Relaxed structures from a DFT study of Pd on Ba's site in BaTiO3 (P4mm)

They can include metastable forms and reference structures, such as a clean host or a free molecule. Learned potentials proposed many of the starting structures, and made any amorphous part.

A periodic cell (Ba11O36PdTi12), relaxed in r2SCAN with forces of up to 0.20 eV/Å left:
60
Lattice="-3.972 -7.944 -4.1134 3.972 -7.944 4.1134 -7.944 3.972 4.1134" pbc="T T T"
Ti -5.897 -6.029 -2.196
O -1.988 -11.926 -1.98
O -3.969 -9.952 -1.977
O -5.978 -7.942 -1.975
O -1.944 -7.946 -1.975
O -7.951 -5.966 -1.982
O -3.967 -5.928 -1.982
O -1.981 -3.96 -1.992
Ba -0.019 -11.924 0.003
Ba -3.982 -7.948 -0.044
Ba -7.953 -3.984 0.002
Ba -3.996 -3.989 -0.02
Ba -0.016 -3.966 -0.01
O -2.036 -13.854 0.126
O -1.997 -9.919 0.141
O -9.886 -6.007 0.127
O -5.966 -5.979 0.136
O -1.981 -5.972 0.112
O -5.965 -1.97 0.115
O -2.021 -2.024 0.092
O -5.974 -9.942 0.207
Ti -2.018 -5.984 1.94
Ti -10.016 -5.896 1.918
Ti -9.974 -2.045 1.917
Ti -5.993 -1.995 1.948
Ti -1.958 -1.949 1.878
Ti -2.006 -9.96 1.973
Ti 1.934 -9.991 2.005
Ti -5.922 -9.887 2.033
Ti -6.026 -5.974 1.966
Ti 1.918 -5.889 2.01
O -1.988 -11.892 2.128
O -3.97 -9.916 2.132
O 0.014 -9.921 2.117
O -5.955 -7.941 2.145
O -1.973 -7.927 2.128
O -7.922 -5.966 2.129
O -3.949 -5.973 2.097
O 0.016 -5.967 2.121
O -5.96 -3.965 2.097
O -1.963 -3.968 2.096
O -7.923 -1.981 2.121
O -3.963 -1.966 2.09
O -5.96 0.005 2.131
O 1.986 -7.945 2.245
O -5.929 -11.908 2.259
O -7.938 -9.913 2.253
Ba -3.965 -3.96 3.873
Ba -3.964 -7.915 4.117
Ba 0.016 -7.945 4.102
Ba -7.935 -3.977 4.102
Ba -0.03 -3.965 4.105
Ba -3.973 -0.032 4.108
O -5.905 -9.882 4.237
O -5.93 -5.932 4.268
O -1.997 -5.931 4.295
O -5.934 -2.005 4.279
Ti -1.914 -6.014 6.134
O -3.966 -5.965 6.355
Pd -3.966 -3.968 6.739

A periodic cell (Ba11O36PdTi12, charge +2), relaxed in r2SCAN with forces of up to 0.28 eV/Å left:
60
Lattice="-3.972 -7.944 -4.1134 3.972 -7.944 4.1134 -7.944 3.972 4.1134" pbc="T T T"
Ti -5.862 -6.026 -2.195
Ti -2.104 -9.828 -2.068
O -1.961 -7.911 -1.963
O -7.98 -5.881 -1.985
O -3.957 -5.914 -1.988
O -1.988 -3.958 -2.009
O -5.968 -7.879 -1.945
O -3.942 -9.898 -1.84
Ba -0.056 -11.91 -0.041
Ba -4.001 -7.915 0.022
Ba -0.032 -7.924 -0.028
Ba -0.021 -4.054 0.007
Ba -8.006 -3.98 -0.038
Ba -3.971 -3.977 0.011
O -1.984 -13.87 0.111
O -5.981 -9.943 0.126
O -1.972 -9.908 0.098
O -1.983 -5.96 0.138
O -5.949 -5.921 0.118
O -5.96 -1.977 0.094
O -1.615 -1.795 0.09
Ti -6.015 -5.926 1.935
Ti -10.009 -2.03 1.897
Ti -6.02 -2.014 1.923
Ti -2.083 -9.982 1.975
Ti -6.08 -9.857 2.005
Ti -2.023 -6.017 1.968
O -7.979 -5.942 2.028
O -3.86 -1.972 2.011
O -1.943 -11.859 2.112
O -3.988 -9.988 2.104
O 0.056 -9.859 2.141
O -7.928 -9.793 2.086
O -5.947 -7.934 2.115
O -1.997 -7.925 2.127
O 0.087 -6.048 2.113
O -3.954 -5.928 2.121
O 1.953 -3.951 2.055
O -5.957 -3.948 2.098
O -1.909 -3.907 2.072
O -7.911 -1.972 2.076
Ti -1.955 -1.983 2.051
O -5.925 0.017 2.122
Ba -3.966 -3.954 4.04
Ba -3.975 -7.96 4.05
Ba 0.087 -7.967 4.092
Ba 0.007 -3.981 4.098
Ba -3.976 0.02 4.088
O -5.966 -9.903 4.2
O -5.988 -5.931 4.21
O -1.962 -5.935 4.215
O -6.309 2.174 4.191
O -5.921 -2.031 4.254
Ti -6.077 -6.051 6.03
Ti -1.861 -6.05 6.027
Ti -5.946 -1.91 6.104
O -3.964 -6.052 6.206
O -5.572 -4.036 6.397
O -2.354 -4.028 6.392
Pd -3.97 -4.685 7.523

A periodic cell (Ba11O36PdTi12, charge -2), relaxed in r2SCAN with forces of up to 0.17 eV/Å left:
60
Lattice="-3.972 -7.944 -4.1134 3.972 -7.944 4.1134 -7.944 3.972 4.1134" pbc="T T T"
Pd -3.944 -7.943 -3.631
Ti -5.929 -6.008 -2.193
O -1.984 -11.91 -2.012
O -3.974 -9.975 -1.954
O -1.937 -7.945 -1.952
O -7.933 -5.957 -2.012
O -3.972 -5.915 -1.954
O -1.983 -3.975 -2.013
O -5.99 -7.945 -1.946
Ba -3.978 -7.952 0.016
Ba -7.959 -3.98 -0.037
Ba -3.969 -3.969 -0.004
O -1.995 -13.884 0.088
O -5.948 -9.921 0.144
O -1.985 -9.923 0.128
O -9.909 -5.978 0.078
O -5.95 -5.957 0.13
O -1.986 -5.96 0.134
O -5.952 -1.991 0.117
O -1.994 -2.002 0.091
Ti -9.989 -5.917 1.915
Ti -9.985 -2.026 1.915
Ti -1.948 -1.942 1.924
Ti -6.009 -9.974 2.004
Ti -1.993 -9.945 1.973
Ti -5.982 -5.968 1.975
Ti -1.984 -5.944 1.98
Ti -5.963 -1.98 1.972
O -5.93 -11.917 2.077
O -1.98 -11.913 2.11
O -7.943 -9.898 2.063
O -3.962 -9.929 2.125
O 0 -9.931 2.12
O -5.957 -7.933 2.131
O -1.977 -7.939 2.132
O 1.962 -7.94 2.064
O -7.937 -5.955 2.097
O -3.965 -5.957 2.126
O 0.001 -5.956 2.12
O -5.955 -3.97 2.129
O -1.981 -3.97 2.114
O -7.933 -1.99 2.097
O -3.967 -1.986 2.105
O -5.958 -0.008 2.12
Ba -7.958 -7.95 4.088
Ba -3.968 -7.942 4.094
Ba 0.023 -7.939 4.099
Ba -7.952 -3.969 4.103
Ba -3.964 -3.961 4.096
Ba 0.001 -3.972 4.104
Ba -7.959 0.007 4.084
Ba -3.973 -0.004 4.09
O -5.941 -9.911 4.195
O -5.965 -5.954 4.235
O -1.979 -5.957 4.242
O -5.963 -1.982 4.235
Ti -5.926 -5.933 6.108
Ti -2.013 -5.922 6.116
Ti -5.931 -2.013 6.111
O -3.967 -5.988 6.172

A periodic cell (Ba11O36PdTi12, charge -1, atomic moments summing to 1 μB), relaxed in r2SCAN with forces of up to 0.16 eV/Å left:
60
Lattice="-3.972 -7.944 -4.1134 3.972 -7.944 4.1134 -7.944 3.972 4.1134" pbc="T T T"
Pd -3.658 -7.936 -3.6
Ti -5.96 -5.992 -2.195
O -2.042 -7.945 -2.055
O -1.983 -11.899 -1.987
O -3.978 -9.966 -1.99
O -5.971 -7.948 -1.975
O -7.918 -5.96 -2.006
O -3.974 -5.93 -1.993
O -1.981 -3.985 -1.988
Ba -3.994 -7.953 -0.016
Ba -7.968 -3.977 -0.023
Ba -3.992 -3.973 -0.022
O -1.999 -13.89 0.092
O -1.987 -9.919 0.112
O -9.908 -5.997 0.088
O -5.961 -5.954 0.136
O -1.988 -5.964 0.119
O -5.963 -1.99 0.125
O -1.994 -1.996 0.092
O -5.961 -9.93 0.156
Ti -9.951 -6.002 1.934
Ti -1.968 -1.959 1.911
Ti -9.955 -1.944 1.932
Ti -6.018 -9.969 2.008
Ti -2.007 -9.945 1.963
Ti -5.975 -5.971 1.974
Ti -1.989 -5.951 1.967
Ti -5.967 -1.983 1.971
O -5.939 -11.915 2.11
O -1.986 -11.911 2.105
O -7.946 -9.907 2.092
O -3.955 -9.925 2.114
O 0.008 -9.928 2.118
O -5.961 -7.922 2.125
O -1.981 -7.936 2.118
O 1.977 -7.941 2.1
O -3.966 -5.956 2.114
O 0.003 -5.957 2.115
O -7.958 -5.943 2.112
O -5.957 -3.966 2.129
O -1.988 -3.971 2.107
O -7.955 -1.998 2.112
O -3.961 -1.988 2.099
O -5.956 -0.014 2.119
Ba -7.946 -7.956 4.101
Ba -3.97 -7.93 4.091
Ba 0.003 -7.935 4.094
Ba -7.954 -3.971 4.088
Ba -3.976 -3.966 4.101
Ba -0.022 -3.973 4.097
Ba -7.938 0.01 4.095
Ba -3.975 -0.015 4.089
O -5.933 -9.885 4.204
O -5.96 -5.95 4.25
O -1.986 -5.951 4.256
O -5.958 -1.988 4.251
Ti -5.944 -5.91 6.108
Ti -2.038 -5.928 6.122
Ti -5.94 -2.036 6.113
O -3.968 -5.979 6.202

A periodic cell (Ba11O36PdTi12, charge +1, atomic moments summing to 0.9 μB), relaxed in r2SCAN with forces of up to 0.24 eV/Å left:
60
Lattice="-3.972 -7.944 -4.1134 3.972 -7.944 4.1134 -7.944 3.972 4.1134" pbc="T T T"
Ti -5.888 -6.025 -2.215
O -1.982 -11.915 -1.994
O -3.964 -9.948 -1.996
O -5.984 -7.936 -2
O -1.943 -7.946 -1.999
O -7.965 -5.939 -1.998
O -3.96 -5.933 -2.009
O -1.973 -3.97 -2.012
Ba -3.973 -7.939 -0.069
Ba -0.025 -11.919 -0.013
Ba -7.957 -3.992 -0.019
Ba -3.992 -3.999 -0.029
O -2.036 -13.859 0.107
O -1.998 -9.918 0.132
O -9.892 -5.999 0.104
O -5.962 -5.976 0.119
O -1.979 -5.977 0.105
O -5.961 -1.98 0.105
O -2.021 -2.023 0.074
O -5.977 -9.932 0.201
Ti -2.029 -5.988 1.931
Ti -10.021 -5.89 1.895
Ti -6.026 -5.946 1.942
Ti -9.978 -2.068 1.895
Ti -5.995 -2.013 1.934
Ti -1.968 -1.956 1.864
Ti -1.998 -9.96 1.958
Ti -5.906 -9.822 2.019
Ti 1.914 -5.841 1.998
O -1.977 -11.889 2.113
O -3.99 -9.946 2.123
O 0.028 -9.901 2.104
O -5.961 -7.939 2.129
O -1.983 -7.939 2.123
O -7.915 -5.961 2.111
O -3.948 -5.968 2.093
O 0.034 -5.996 2.116
O -5.949 -3.97 2.089
O -1.958 -3.974 2.092
O -7.915 -1.988 2.103
O -3.955 -1.977 2.082
O -5.957 -0.003 2.111
O -6.068 -11.915 2.241
O 2.118 -7.943 2.234
O -7.938 -9.938 2.286
Ba -3.959 -3.959 3.921
Ba 0.021 -7.955 4.086
Ba -3.96 -7.922 4.101
Ba -7.937 -3.974 4.087
Ba -0.033 -3.961 4.094
Ba -7.961 -0.006 4.094
Ba -3.973 -0.023 4.088
O -5.906 -9.895 4.217
O -5.925 -5.936 4.266
O -2.001 -5.941 4.288
O -5.924 -2.003 4.277
Ti -6.013 -6.079 6.101
Ti -1.907 -6.067 6.118
O -3.969 -5.951 6.382
Pd -3.969 -3.976 6.919

A periodic cell (Ba11O36PdTi12, charge -1, atomic moments summing to 1 μB), relaxed in r2SCAN with forces of up to 0.16 eV/Å left:
60
Lattice="-3.972 -7.944 -4.1134 3.972 -7.944 4.1134 -7.944 3.972 4.1134" pbc="T T T"
Ti -5.975 -6.042 -2.201
O -1.97 -11.945 -2.038
O -3.947 -9.975 -1.985
O -5.966 -7.96 -1.986
O -1.959 -7.967 -2.004
O -7.904 -5.987 -2.016
O -3.95 -5.956 -2.005
O -1.978 -3.988 -2.028
Ba -7.978 -4.01 -0.057
Ba -3.995 -7.979 -0.036
Ba -3.984 -4.005 -0.027
O -2.015 -13.899 0.087
O -5.961 -9.946 0.12
O -1.975 -9.949 0.111
O -9.935 -5.988 0.069
O -5.947 -5.982 0.11
O -1.985 -5.989 0.106
O -5.952 -2.015 0.089
O -1.941 -1.983 0.077
Ti -10.014 -5.936 1.887
Ti -10.021 -2.071 1.897
Ti -6.004 -2.004 1.94
Ti -1.988 -1.997 1.918
O -5.916 -11.947 2.049
Ti -6.025 -9.989 1.98
Ti -2.03 -9.99 1.951
Ti -6.015 -5.99 1.954
Ti -2.03 -6.004 1.954
O -1.962 -11.921 2.098
O -7.922 -9.962 2.096
O -3.942 -9.951 2.098
O 0.044 -9.942 2.096
O -5.952 -7.965 2.109
O -1.963 -7.952 2.103
O -7.932 -5.975 2.072
O -3.945 -5.981 2.104
O 0.036 -5.992 2.078
O -5.942 -3.998 2.101
O -1.958 -3.978 2.083
O -7.915 -2.017 2.08
O -3.929 -2.012 2.067
O -5.929 -0.037 2.096
Ba -7.971 -7.991 4.058
Ba -3.98 -7.973 4.072
Ba 0.002 -7.971 4.073
Ba -7.963 -3.999 4.065
Ba -3.981 -3.987 4.07
Ba -0.015 -3.996 4.076
Ba -7.967 -0.011 4.051
Ba -3.981 -0.029 4.068
O -5.943 -9.949 4.192
O -5.969 -5.977 4.201
O -1.96 -5.982 4.202
O -5.946 -2.016 4.21
Ti -5.99 -6.025 6.056
O -3.933 -6.03 6.126
Ti -2.044 -5.956 6.07
Ti -5.997 -1.982 6.063
O -5.91 -3.996 6.215
Pd -4.358 -4.029 7.767

A periodic cell (Ba11O36PdTi12, charge -1, atomic moments summing to 1 μB), relaxed in r2SCAN with forces of up to 0.16 eV/Å left:
60
Lattice="-3.972 -7.944 -4.1134 3.972 -7.944 4.1134 -7.944 3.972 4.1134" pbc="T T T"
Ti -5.942 -5.977 -2.177
O -2.026 -11.874 -1.958
O -7.979 -5.952 -1.986
O -4.004 -5.932 -1.95
O -2.011 -3.943 -1.972
O -4.007 -9.938 -1.945
O -6.013 -7.932 -1.939
O -1.994 -7.926 -1.944
Ba -0.045 -11.926 0
Ba -4.013 -7.94 0.007
Ba -0.041 -7.94 0.017
Ba -7.997 -3.976 0.003
Ba -4.01 -3.962 0.017
Ba -0.038 -3.96 0.004
O -2.025 -13.885 0.124
O -9.913 -5.996 0.143
O -5.986 -1.986 0.148
O -1.999 -1.951 0.127
O -5.974 -9.926 0.176
O -2.021 -9.917 0.162
O -5.986 -5.954 0.171
O -2.023 -5.956 0.151
Ti -10.02 -2.068 1.945
Ti 1.925 -9.964 2.006
Ti -6.041 -9.922 2.024
Ti -2.053 -9.915 2.003
Ti -10.007 -5.968 1.959
Ti -6.016 -5.956 2.011
Ti -2.024 -5.919 1.992
Ti -6.005 -1.996 2
Ti -1.976 -1.911 1.951
O -2.01 -11.927 2.139
O -7.981 -9.873 2.09
O -0.011 -9.931 2.15
O 1.923 -7.903 2.097
O -7.959 -5.947 2.146
O -0.033 -5.941 2.146
O -2.015 -3.969 2.13
O -7.97 -1.979 2.123
O -3.996 -1.975 2.126
O -5.989 0.016 2.135
O -6.019 -11.904 2.179
O -3.992 -9.937 2.156
O -2.012 -7.951 2.158
O -5.977 -7.944 2.164
O -3.991 -5.956 2.152
O -5.979 -3.965 2.156
Ba -4.01 -7.943 4.129
Ba -0.008 -7.945 4.106
Ba -4.001 -3.956 4.122
Ba -0.037 -3.956 4.119
Ba -4.002 -0.012 4.128
O -6.002 -9.923 4.241
O -5.999 -1.963 4.248
O -5.984 -5.955 4.262
O -2.014 -5.943 4.271
Ti -1.98 -5.977 6.12
Ti -5.988 -2.036 6.116
O -4 -5.929 6.269
Pd -3.861 -4.229 7.709

A periodic cell (Ba11O36PdTi12, charge -2), relaxed in r2SCAN:
60
Lattice="-3.972 -7.944 -4.1134 3.972 -7.944 4.1134 -7.944 3.972 4.1134" pbc="T T T"
Ti -5.941 -6.003 -2.212
O -1.971 -11.921 -2.017
O -3.958 -9.962 -1.984
O -5.963 -7.939 -1.987
O -1.923 -7.946 -1.962
O -7.897 -5.954 -2.013
O -3.959 -5.926 -1.982
O -1.97 -4.005 -2.013
Ba -3.986 -7.943 -0.023
Pd -11.59 -4.004 -0.015
Ba -7.94 -3.971 -0.037
Ba -3.97 -3.966 -0.025
O -1.995 -13.867 0.08
O -5.944 -9.907 0.14
O -1.98 -9.918 0.112
O -9.888 -5.979 0.069
O -5.937 -5.952 0.128
O -1.977 -5.956 0.125
O -5.936 -1.979 0.108
O -1.996 -2.005 0.079
Ti -10.011 -5.879 1.906
Ti -9.998 -1.992 1.912
Ti -1.968 -1.939 1.902
Ti -6.022 -9.964 2.012
Ti -2.01 -9.941 1.961
Ti -5.996 -5.969 1.975
Ti -2.003 -5.944 1.976
Ti -5.975 -1.976 1.965
O -5.896 -11.905 2.061
O -1.965 -11.9 2.101
O -7.929 -9.897 2.071
O -3.93 -9.914 2.115
O 0.029 -9.927 2.109
O 1.976 -7.95 2.066
O -5.94 -7.919 2.125
O -1.96 -7.931 2.114
O -7.914 -5.946 2.095
O -3.935 -5.949 2.116
O 0.028 -5.949 2.107
O -5.928 -3.957 2.115
O -1.963 -3.964 2.104
O -7.905 -1.989 2.092
O -3.934 -1.975 2.095
O -5.935 -0.001 2.109
Ba -7.947 -7.937 4.088
Ba -3.968 -7.924 4.098
Ba 0.021 -7.922 4.085
Ba -7.939 -3.956 4.093
Ba -0.011 -3.962 4.091
Ba -3.964 -3.95 4.096
Ba -7.951 0.015 4.071
Ba -3.967 0.002 4.084
O -5.923 -9.904 4.185
O -1.968 -5.951 4.235
O -5.947 -5.945 4.226
O -5.945 -1.976 4.224
Ti -5.951 -5.884 6.101
Ti -2.03 -5.92 6.125
Ti -5.952 -1.961 6.099
O -3.953 -5.979 6.18

A periodic cell (Ba11O36PdTi12, charge -2), relaxed in r2SCAN with forces of up to 0.17 eV/Å left:
60
Lattice="-3.972 -7.944 -4.1134 3.972 -7.944 4.1134 -7.944 3.972 4.1134" pbc="T T T"
Ti -5.925 -6.01 -2.205
O -1.979 -11.913 -2.017
O -3.971 -9.974 -1.981
O -5.973 -7.944 -1.982
O -1.942 -7.944 -1.973
O -7.929 -5.967 -2.012
O -3.97 -5.933 -1.985
O -1.986 -3.994 -2.021
Ba -3.976 -7.953 -0.017
Ba -7.942 -3.984 -0.037
Ba -3.972 -3.978 -0.016
O -2.001 -13.88 0.087
O -5.945 -9.911 0.133
O -1.986 -9.927 0.111
O -9.897 -5.985 0.076
O -5.945 -5.963 0.125
O -1.986 -5.962 0.126
O -5.947 -1.991 0.113
O -2.001 -2.017 0.083
Ti -9.989 -5.921 1.918
Ti -9.986 -2.028 1.905
Ti -1.955 -1.946 1.909
Ti -5.99 -9.98 1.999
Ti -1.99 -9.945 1.963
Ti -5.978 -5.981 1.976
Ti -1.983 -5.952 1.975
Ti -5.963 -1.991 1.969
O -5.905 -11.91 2.055
O -1.979 -11.917 2.105
O -7.94 -9.909 2.063
O -3.955 -9.924 2.12
O -0.003 -9.94 2.109
O -5.953 -7.93 2.129
O -1.971 -7.945 2.119
O 1.962 -7.942 2.058
O -7.93 -5.95 2.097
O -3.958 -5.958 2.12
O 0.003 -5.956 2.111
O -5.944 -3.964 2.122
O -1.978 -3.97 2.109
O -7.927 -1.995 2.092
O -3.955 -1.982 2.1
O -5.952 -0.004 2.118
Ba -7.955 -7.957 4.082
Ba -3.958 -7.941 4.09
Ba 0.027 -7.945 4.086
Ba -7.949 -3.971 4.096
Ba -3.951 -3.966 4.088
Ba -0.002 -3.97 4.093
Ba -7.956 -0.005 4.079
Ba -3.962 -0.011 4.09
O -5.932 -9.921 4.189
O -5.964 -5.955 4.222
O -1.974 -5.962 4.231
O -5.955 -1.986 4.226
Ti -5.922 -5.934 6.102
Ti -1.988 -5.943 6.116
Ti -5.922 -2.013 6.104
O -3.98 -5.993 6.163
Pd -3.728 -4.215 8.014

A periodic cell (Ba11O36PdTi12, charge -2), relaxed in r2SCAN with forces of up to 0.18 eV/Å left:
60
Lattice="-3.972 -7.944 -4.1134 3.972 -7.944 4.1134 -7.944 3.972 4.1134" pbc="T T T"
Ti -5.96 -6.042 -2.22
O -1.979 -11.906 -2.04
O -3.963 -9.977 -2.009
O -5.981 -7.963 -2.003
O -1.947 -7.964 -1.997
O -7.912 -5.976 -2.033
O -3.965 -5.957 -2.005
O -1.982 -4.012 -2.037
Ba -7.966 -4.006 -0.055
Ba -3.992 -7.975 -0.041
O -9.916 -5.999 0.049
Ba -3.988 -4.008 -0.033
O -2.007 -13.902 0.058
O -5.943 -9.939 0.111
O -1.988 -9.943 0.103
O -5.948 -5.984 0.109
O -1.988 -5.987 0.109
O -5.95 -2.016 0.098
O -2.007 -2.039 0.063
Ti -10.018 -5.956 1.884
Ti -10.014 -2.059 1.89
Ti -1.986 -1.987 1.902
Ti -6.031 -9.993 1.98
Ti -2.023 -9.977 1.95
O -7.931 -9.91 2.028
O 1.955 -7.954 2.027
Ti -6.005 -5.997 1.957
Ti -2.013 -5.987 1.955
Ti -5.994 -2.009 1.958
O -1.971 -11.932 2.087
O -3.943 -9.951 2.104
O 0.018 -9.956 2.099
O -5.947 -7.953 2.116
O -1.967 -7.959 2.106
O -7.923 -5.97 2.076
O -3.945 -5.979 2.102
O 0.016 -5.972 2.094
O -5.942 -3.992 2.106
O -1.97 -3.986 2.091
O -7.923 -2.017 2.073
O -3.944 -2.011 2.08
O -5.944 -0.031 2.1
Ba -7.973 -7.971 4.067
Ba -3.975 -7.968 4.071
Ba -0.002 -7.97 4.078
Ba -7.96 -3.999 4.08
Ba -3.971 -3.989 4.066
Ba -0.013 -3.992 4.074
Ba -7.972 -0.032 4.065
Ba -3.972 -0.032 4.068
O -5.95 -9.944 4.174
O -5.961 -5.982 4.209
O -1.974 -5.983 4.21
O -5.96 -2.001 4.2
Ti -5.966 -5.977 6.096
O -3.954 -6.025 6.139
Ti -2.041 -5.956 6.093
Ti -5.966 -2.052 6.094
O -1.953 -3.99 6.155
Pd -4.174 -4.104 7.9

A periodic cell (Ba25O78PdTi26), relaxed in r2SCAN with forces of up to 0.12 eV/Å left:
130
Lattice="11.9159 3.972 0 0 11.9159 -4.1134 3.972 0 12.3402" pbc="T T T"
Ti 1.912 9.991 -2.21
Ti 9.91 9.976 -2.153
Ti 9.962 13.96 -2.221
Ti 5.921 9.925 -2.149
O 1.983 7.922 -2.002
O 5.964 7.931 -1.997
O 3.987 9.923 -2
O 7.957 9.918 -2.004
O 11.92 9.909 -1.996
O 2.013 11.914 -1.985
O 5.971 11.91 -2
O 9.939 11.899 -2.005
O 7.948 13.902 -2.005
O 11.913 13.867 -1.987
Ba 3.971 11.915 -0.056
Ba 3.985 3.981 0.002
Ba 7.961 3.967 0
Ba 3.961 7.944 -0.029
Ba 11.914 7.927 -0.002
Ba 7.94 7.954 -0.013
Ba 7.958 11.925 -0.038
Ba 11.906 11.909 -0.021
O 2.034 2.03 0.109
O 5.961 1.982 0.109
O 1.986 5.958 0.113
O 5.962 5.964 0.116
O 9.886 6.002 0.11
O 1.971 9.924 0.11
O 5.968 9.925 0.104
O 9.931 9.932 0.118
O 9.937 13.907 0.136
Ti 1.937 1.934 1.901
Ti 9.984 5.904 1.9
Ti 1.966 9.898 1.929
Ti 5.975 9.908 1.935
Ti 5.954 1.98 1.955
Ti 1.995 5.924 1.954
Ti 5.985 5.949 1.958
Ti 9.939 9.904 1.958
Ti 9.933 13.89 1.959
O 3.986 1.981 2.109
O 1.986 3.988 2.109
O 5.955 3.978 2.11
O 9.904 3.975 2.125
O 3.972 5.971 2.113
O 7.936 5.96 2.113
O 11.918 5.99 2.126
O 1.983 7.957 2.115
O 5.966 7.954 2.116
O 9.932 7.96 2.115
O 3.979 9.922 2.079
O 7.94 9.932 2.117
O 11.916 9.942 2.116
O 5.974 11.922 2.084
O 9.923 11.926 2.122
O 11.922 13.904 2.124
Ba 3.97 11.914 3.846
Ba 3.965 3.958 4.064
Ba 7.953 3.969 4.078
Ba 11.907 3.969 4.061
Ba 3.974 7.941 4.075
Ba 7.965 7.925 4.077
Ba 11.911 7.939 4.079
Ba 7.944 11.907 4.083
Ba 11.916 11.903 4.077
O 1.972 1.989 4.227
O 5.97 1.993 4.221
O 5.958 5.955 4.243
O 9.933 9.93 4.246
O 13.905 9.928 4.244
O 9.932 13.898 4.249
O 9.938 5.951 4.254
O 5.941 9.946 4.274
O 13.926 13.92 4.278
Ti 5.975 1.988 6.047
Ti 13.881 5.951 6.044
Ti 5.959 5.929 6.079
Ti 9.929 5.944 6.079
Ti 6.021 9.868 6.115
Ti 9.96 9.922 6.085
Ti 13.915 9.898 6.079
Ti 13.86 13.844 6.115
Ti 9.929 13.894 6.087
O 3.977 2.004 6.196
O 7.938 1.999 6.234
O 5.96 3.973 6.231
O 9.938 3.976 6.244
O 13.888 3.976 6.197
O 3.975 5.956 6.233
O 7.942 5.959 6.233
O 11.925 5.966 6.239
O 5.957 7.946 6.228
O 9.932 7.949 6.236
O 13.9 7.946 6.233
O 7.941 9.929 6.227
O 11.92 9.934 6.23
O 9.931 11.916 6.237
O 13.907 11.918 6.228
O 11.925 13.895 6.224
O 3.977 9.907 6.346
O 5.977 11.909 6.348
Pd 3.978 11.907 6.707
Ba 3.969 3.963 8.208
Ba 7.948 3.975 8.203
Ba 11.923 3.971 8.202
Ba 7.954 7.93 8.22
Ba 11.908 7.943 8.211
Ba 3.969 7.962 8.221
Ba 7.923 11.912 8.229
Ba 11.902 11.905 8.229
O 5.955 5.949 8.35
O 6.002 9.879 8.34
O 9.929 9.923 8.344
O 13.905 9.924 8.342
O 13.857 13.853 8.329
O 5.94 1.962 8.39
O 9.935 5.949 8.36
O 13.926 5.932 8.392
Ti 6.003 2.048 10.233
Ti 5.928 6.008 10.194
Ti 9.897 5.95 10.201
Ti 13.845 6.016 10.234
O 7.945 1.979 10.341
O 5.961 3.952 10.343
O 7.95 5.943 10.341
O 11.926 5.945 10.344
O 13.909 7.927 10.342
O 9.937 3.962 10.351
O 3.978 1.991 10.465
O 13.892 3.964 10.467
